Simulation summary

With DFT (r2SCAN), we obtain for CdAg3 [No. 194] (+0.75% biaxial strain in the (0001) plane) a strain normal to the (0001) plane of -0.793 %.

In the lab, unstrained Cu2GeS3 (Cc) shows a band gap of 1.59 eV (exciton photoluminescence). Calculations on monoclinic Cu2GeS3 [Cc] (+2.25% shear strain between [001] and [010]) with DFT-PBEsol yield a calculated smallest direct gap of 0.185 eV.

With DFT-PBEsol, we obtain for PtCo2Pd [No. 156] (remark: doubtful) a magnetocrystalline anisotropy (positive for an easy axis) of 0.184 meV/atom and a magnetocrystalline anisotropy per volume (positive for an easy axis) of 2.288 MJ/m³.

With DFT (r2SCAN), we obtain for CuCr5Se8 [No. 216] (+1.2% biaxial strain in the (001) plane) a density of states within about 0.4 eV of the Fermi level of 0.270 states/eV per atom, a spin polarisation near the Fermi level of 86.39 %, a largest spin moment on one atom of 3.561 μB, an energy relative to the unstrained cell of 0.555 meV/atom and a mean in-plane stress, positive in tension of 0.502 GPa.